hexagonal β-CuCNS, shear strain of +1.8% between the [0001] and [1-100] directions
functional: r2SCAN
computed band gap: 2.2 eV
measured: unstrained CuCNS (P63mc): band gap 3.6 eV